DFT results

* 2H-SiC (space group P6<sub>3</sub>mc, No. 186), -1.2% strain applied along the [1-100] axis: DFT-PBEsol atomic volume 10 Å³/atom [lab value: unstrained SiC (P63mc): volume 10.34 Å³/atom (diffraction)]
* In (space group Im-3m): rev-vdW-DF2 density of electronic states g(E) within roughly 0.4 eV on either side of the Fermi level 0.473 states/eV per atom